1. Ag2Se (space group P4/nmm): HSE06 theoretical band gap 0.90 eV; vs measured: Ag2Se (P212121): band gap = 0.2 eV (polycrystal)
2. monoclinic CdC4O4·2H2O (space group P21/c): r2SCAN+rVV10 theoretical band gap 3.07 eV
3. CsSi (space group P-43n): HSE06 theoretical band gap 2.13 eV
4. La4B2CI5 (space group C2/m): r2SCAN+rVV10 theoretical band gap 0.00 eV